| Crystal | Space group | Case | experiment | Functional | Remark | Result |
|---|---|---|---|---|---|---|
| Cu2ZnSiSe3S (010) surface | Pc, #7 | - | - | DFT (r2SCAN) | on (010), next to Se and Zn | barrier to splitting gaseous H2 in r2SCAN 1.239 eV; transition-state energy for splitting H2 in r2SCAN 1.24 eV; energy of H2's fragments side by side in r2SCAN 0.98 eV |
| Mn4Fe3Al | Immm, #71 | - | - | DFT (r2SCAN) | - | density 6.63 g/cm³; energy above competing phases 60 meV/atom; cohesive energy 3.85 eV/atom; states at Fermi level 0.55 per eV per atom |
| NaAuGa3 | I4mm, #107 | - | - | r2SCAN+rVV10 | - | elongation of the equilibrium shape 1.16; flatness of the equilibrium shape 1; share of the equilibrium shape on its main form of face 42 %; mean surface energy of the equilibrium shape 0.82 J/m²; formation energy of a 5 nm particle -0.104 eV per atom; sphericity of the equilibrium shape 0.96 |
| NiAuBi2 | P-3m1, #164 | - | - | r2SCAN+rVV10 | - | volume 22.1 Å³/atom |
| Tb2GeCl2 | P-3m1 | - | - | hybrid DFT (HSE06) | 4f levels left out | calculated least direct gap 0.89 eV |
| Zr2Rh3Pd3 | Pmmm | (112) surface | - | the study of adsorption in HSE06 (starting from r2SCAN's structures) | - | adsorption energy of CO by HSE06 -2.459 eV |
| Y15TiSe16S16 | C2, #5 | - | - | DFT (r2SCAN) | - | volume 23.6 Å³/atom |
| Sc4SbS3 | P63/mmc, #194 | - | - | DFT (r2SCAN) | - | formation energy -1.84 eV/atom |
| Zn2Mo3O8 | P63mc, #186 | Mn_Mo center | - | the study of a defect (r2SCAN, along one configuration coordinate) | - | width of the defect's emission band at half its height, at 300 K 0.50 eV; defect's Huang-Rhys factor 11.2 |
| C54 TiSi2 | - | H_i center | - | DFT (r2SCAN) | - | binding energy of one added H atom -0.52 eV; volume that one added H atom takes up 2.3 Å³; change of the cell's net moment with one H atom added 0.00 μB |
| CuSbS | Pnma, #62 | - | - | r2SCAN+rVV10 | - | volume 22.1 Å³/atom |
| Hf6N5H | C2/m, #12 | without spin polarization | - | DFT (r2SCAN) | - | formation energy -1.61 eV/atom |
| Nb4Sn3 (001) surface | I4/mmm, #139 | - | - | DFT (r2SCAN) | - | adsorption energy of H by r2SCAN -0.27 eV |
| BaAg2S2 | P-3m1, #164 | V_S× center | - | r2SCAN+rVV10 | - | change of the net moment by a vacancy 0.00 μB |
| NbV3O10 | P-4m2, #115 | - | - | r2SCAN+rVV10 | - | formation energy -2.54 eV/atom |
| NaBi3O4I2 | Amm2, #38 | - | - | DFT (r2SCAN) | - | depth of the self-trapped hole's level 0.77 eV; hole self-trapping energy 0.14 eV |
| Sb4As3 | R-3m, #166 | - | - | r2SCAN+rVV10 | - | shear modulus 29 GPa; Young's modulus 70 GPa |
| NaAlH4 | I41/a, #88 | - | volume 11.92 Å³/atom (diffraction) | hybrid DFT (HSE06) | - | volume 11.4 Å³/atom |
| Ba3Bi4O12 | Im-3m | - | - | r2SCAN+rVV10 | - | density 7.71 g/cm³; energy above competing phases 21 meV/atom; cohesive energy 4.50 eV/atom; states at Fermi level 0.08 per eV per atom |
| Ba2V2O7 | P-1, #2 | Ti_V center | - | the study of a defect (r2SCAN, along one configuration coordinate) | - | defect's Huang-Rhys factor 17.1; room-temperature width of the acceptor's emission band 0.632 eV |
| Ba2ZnTeO6 (311) surface | Fm-3m, #225 | - | - | DFT (PBEsol) | - | surface energy 1.10 J/m2 |
| Ca3GaAs3 (100) surface | Pnma, #62 | - | - | r2SCAN+rVV10 | - | surface energy 0.66 J/m2 |
| ilmenite-type ZnSnO3 | - | - | - | r2SCAN+rVV10 | - | electron effective mass 0.23 m_e |
| SbSe2 | C2/m, #12 | V_Se× center, Se-rich conditions | - | HSE06+D3 | - | formation energy 0.68 eV |